bcc sulphur hexafluoride (Im-3m, cubic), under 2 GPa pressure; HSE06+D3 (remark: doubtful: two programs disagree under rVV10); volume: 12 Å³ per atom; vs measured: SF6 (C2/m) at ambient pressure: volume = 12.64 Å³/atom (diffraction)
SrZnInAl2 (Imm2); N12; volume: 22 Å³ per atom
FH2MgRb (P4/mmm, tetragonal); PBEsol; volume: 13 Å³ per atom
AgNb2 (P4/nmm, tetragonal); r²SCAN; volume: 18 Å³ per atom
Zn3S2Se (Cmc21); PBEsol; volume: 20 Å³ per atom
CSi5 (Imm2, orthorhombic), under 1.5 GPa pressure; HSE06; volume: 16 Å³ per atom
zinc-blende cadmium selenide, under uniaxial strain of -1.5% in the [110] direction; HSE06; volume: 29 Å³ per atom; vs measured: unstrained CdSe (P63mc): volume = 28.05 Å³/atom (diffraction)
AlB4PSb4 (R3m, rhombohedral); PET-MAD-S 1.6 (machine-learned potential); volume: 19 Å³ per atom